{"compound": "hexagonal-diamond germanium", "system": "(11-20) facet, H-capped slab of thickness 10.0 Å", "method": "DFT (LDA)", "electron affinity χ [eV]": 3.58}
{"compound": "graphite (C)", "space_group": "P63/mmc", "system": "sheet, 2 layers", "method": "rev-vdW-DF2", "work function Φ [eV]": 4.46, "observed": "C (graphene monolayer, P63/mmc): work function = 4.41 eV (monolayer, UPS)"}
{"compound": "rhombohedral B4C", "space_group": "R-3m", "method": "DFT-HSE06", "computed largest energy gap near the Fermi level [eV]": 2.549, "computed HOMO-LUMO energy gap ΔEHL [eV]": 2.549, "observed": "band gap = 2.1 eV (rhombohedral, 298 K, listed as direct)"}
{"compound": "C4 Ti3 W1", "space_group": "R-3m, rhombohedral", "system": "neutral carbon interstitial, 32-atom supercell, elemental reference states", "method": "DFT-r2SCAN", "E_f [eV]": 4.96}